First-principles data

With GW (G₀W₀@r2SCAN), we obtain for cubic SrHfO3 (space group Pm-3m) a theoretical lowest direct bandgap of 6.38 eV, a renormalisation factor Z at the valence-band maximum of 0.77, a CBM quasiparticle weight Z of 0.84, a theoretical electronic band gap Eg with SOC included of 5.98 eV and a theoretical min. direct gap (incl. SOC) of 6.20 eV. As measured, it has a band gap of 6.1 eV (cubic perovskite). As measured, SrHfO3 (Pnma) has a band gap of 6.1 eV (film, spectroscopic ellipsometry).
Calculations on C18H17NO4 (space group P2_1) with r2SCAN+rVV10 shifted to the HSE06 gap yield a refractive index n for 589 nm light polarised at 42° to the c axis of 1.76, a 589 nm refractive index along an indicatrix axis inclined at 44° to a of 1.87 and a RI at 589 nm (along b) of 2.02.